O in P42/mnm, #136, at a pressure of 6 GPa / HSE06+D3 / net magnetization 1.0 μB per atom
Ce2CuRuSi2 in P-4m2 / mBEEF / net magnetization 0.5 μB per atom
FePt2Zn in P4/mmm, #123, -1.2% (001) biaxial strain / BLYP / net magnetization 0.8 μB per atom
MnAu in Pm-3m, #221 / r²SCAN+rVV10 / net magnetization 0.0 μB per atom
Mn5Ga in Cmmm, #65, under biaxial strain of +1% in the (001) plane, other dimensions fixed / DFT (r2SCAN) (remark: doubtful) / net magnetization 0.4 μB per atom
HfTiVTe6 in P3m1, -0.8% biaxial strain in the (0001) plane / r²SCAN+D3(BJ) / net magnetization 0.1 μB per atom
CuNi5Mn2 in I4/mmm, #139 / DFT-LDA / net magnetization 1.0 μB per atom
La2Fe17 in R-3m, #166, under biaxial strain of +2% in the (0001) plane, other dimensions fixed / DFT (PBEsol) / net magnetization 1.8 μB per atom
SrMnWO6 in P312, #149 / LAK / net magnetization 0.3 μB per atom
Hf2FeIr3 in Cmmm, +1.5% uniaxial strain along [001] / DFT (PBEsol) / net magnetization 0.3 μB per atom
Hf3VN in Pm-3m, #221, lattice fixed to that of Hf3TaN / r²SCAN+rVV10 / net magnetization 0.0 μB per atom
Ni2MnTaO6 in R3, #146 / AM05 / net magnetization 0.4 μB per atom
MnNbZn6 in P4/mmm, #123 / DFT (r2SCAN) / net magnetization 0.3 μB per atom
RbCrTe2O8 in P-3 / hybrid DFT (HSE06) / net magnetization 0.2 μB per atom
FeZnPb2O6 in R3, #146, uniaxial [0001] strain of +3%, laterally clamped / DFT (r2SCAN) / net magnetization 0.4 μB per atom
Sc4NiIn3 in P4/mmm, #123, ferromagnetic configuration / DFT (r2SCAN) / net magnetization 0.1 μB per atom
ZrScTi2V2Ru2 in P-4m2, #115 / MS-PBEl / net magnetization 0.0 μB per atom
Fe2AlB2 in Cmmm, #65 / WC / net magnetization 0.5 μB per atom; vs experimental value: saturation moment per atom 0.5 μB (orthorhombic AlFe2B2 type, powder, SQUID magnetometry)
CuMoO4 in P4/nbm / WC / net magnetization 0.2 μB per atom
CaCr2S4 in P2/m, #10, UUD spin structure / WC / net magnetization 0.3 μB per atom
CsK2Cr3Te6 in C2/m, #12, alternating spin-up and spin-down (100) planes / optPBE-vdW / net magnetization 0.0 μB per atom
RbNaMoF6 in P312, #149 / PBEsol+SOC / net magnetization 0.2 μB per atom
K3ErV2O8 in P-3m1 / PBEsol0 / net magnetization 0.2 μB per atom
IrCo2NiAl4 in R-3m, #166 / DFT-LDA / net magnetization 0.1 μB per atom